Calculated properties

Q: What does GGA-PBE give for antiperovskite Ca3SnO (Pm-3m) (+2.25% uniaxial strain along [001])?
A: The volume is 23.1 Å³/atom.
In experiments on unstrained Ca3SnO (Pm-3m), the volume is 22.59 Å³/atom (diffraction).

Q: What does MACE-MPA-0 (machine-learned potential) give for rhombohedral Li₂ScTaIr₄ (R3̄m)?
A: The volume is 14.7 Å³/atom.